{"compound": "SnCrSr2O6", "space_group": "Fm-3m, No. 225", "method": "r²SCAN", "cell volume per atom [Å^3/atom]": 12}
{"compound": "MgZnO2", "space_group": "R-3m", "system": "+3% uniaxial strain along [11-20]", "method": "PET-OMat-S (machine-learned potential)", "cell volume per atom [Å^3/atom]": 10}
{"compound": "Sn3ZrSr4O12", "space_group": "Pmmm, No. 47", "system": "2 GPa", "method": "rigid-ion Morse (force field)", "cell volume per atom [Å^3/atom]": 14}
{"compound": "MoNb3O6", "space_group": "R3, No. 146", "method": "r²SCAN", "cell volume per atom [Å^3/atom]": 11}
{"compound": "SnPbSTe", "space_group": "Pmm2, No. 25", "system": "-1% biaxial strain parallel to (001)", "method": "GGA-PBE", "cell volume per atom [Å^3/atom]": 32}
{"compound": "Mo2SeTe3", "space_group": "P3m1", "method": "r²SCAN+D3(BJ)", "cell volume per atom [Å^3/atom]": 24}
{"compound": "ordered Ge0.25Si0.75O2", "space_group": "C2, No. 5", "method": "AM05", "cell volume per atom [Å^3/atom]": 14}
{"compound": "Mg4Zn3O7", "space_group": "R3m", "system": "+0.5% biaxial strain in the (0001) plane", "method": "GGA-PBEsol", "cell volume per atom [Å^3/atom]": 10}
{"compound": "BiSbS3", "space_group": "R3m, No. 160", "method": "PBE+D3(BJ)", "cell volume per atom [Å^3/atom]": 25}
{"compound": "HfSiC2", "space_group": "P6_3mc, No. 186", "system": "+1.5% biaxial strain parallel to (0001)", "method": "DFT-LDA", "cell volume per atom [Å^3/atom]": 13}
{"compound": "L12 PtFe3", "space_group": "Pm-3m, No. 221", "method": "MEAM (force field)", "cell volume per atom [Å^3/atom]": 13, "measured": "volume 12.97 Å³/atom (diffraction)"}
{"compound": "FeNi3", "space_group": "C2/m, No. 12", "method": "GGA-PBEsol", "cell volume per atom [Å^3/atom]": 11, "measured": "FeNi3 (Pm-3m): volume 11.14 Å³/atom (diffraction)"}
{"compound": "TaY3O7", "space_group": "Cmmm, No. 65", "method": "SevenNet-l3i5 (machine-learned potential)", "cell volume per atom [Å^3/atom]": 14, "measured": "TaY3O7 (C2221): volume 13.17 Å³/atom (diffraction)"}
{"compound": "wurtzite aluminium nitride", "system": "[1-100] axis strained uniaxially by -0.5%", "method": "MEAM (force field)", "cell volume per atom [Å^3/atom]": 10, "measured": "unstrained AlN (P63mc): volume 10.43 Å³/atom (diffraction)"}
{"compound": "cubic aluminium arsenide", "method": "GFN1-xTB (tight binding)", "cell volume per atom [Å^3/atom]": 22, "measured": "volume 22.67 Å³/atom (diffraction)"}
{"compound": "rhombohedral lead(II) zirconate", "space_group": "R3m, No. 160", "method": "MACE-MPA-0 (machine-learned potential)", "cell volume per atom [Å^3/atom]": 15, "measured": "PbZrO3 (Pbam): volume 14.25 Å³/atom (300 K, diffraction)"}
{"compound": "BiTaTe4", "space_group": "Pmn21", "method": "PBE+D3(BJ)", "cell volume per atom [Å^3/atom]": 30}
{"compound": "NbP", "space_group": "I41md", "method": "r²SCAN", "cell volume per atom [Å^3/atom]": 16}
{"compound": "Ag2I3", "space_group": "R-3c, No. 167", "method": "GGA-PBEsol", "cell volume per atom [Å^3/atom]": 30}
{"compound": "SnO2 (tin(IV) oxide)", "space_group": "P3_221, No. 154", "method": "MACE-MPA-0+D3(BJ) (machine-learned potential)", "cell volume per atom [Å^3/atom]": 16, "measured": "SnO2 (P42/mnm): volume 11.91 Å³/atom (diffraction)"}
{"compound": "KCdSb", "space_group": "P4/nmm", "system": "+0.75% uniaxial strain along [110]", "method": "SevenNet-0+D3(BJ) (machine-learned potential)", "cell volume per atom [Å^3/atom]": 31}
{"compound": "orthorhombic zinc germanium dinitride", "space_group": "Pna2_1, No. 33", "method": "CHGNet 0.3.0 (machine-learned potential)", "cell volume per atom [Å^3/atom]": 12, "measured": "volume 11.40 Å³/atom (diffraction)"}
{"compound": "ThCo3", "space_group": "R-3m", "system": "+1% biaxial strain in the (0001) plane", "method": "PET-OMat-S (machine-learned potential)", "cell volume per atom [Å^3/atom]": 15}
{"compound": "MoHfSe2Te2", "space_group": "P-6m2, No. 187", "method": "rev-vdW-DF2", "cell volume per atom [Å^3/atom]": 25}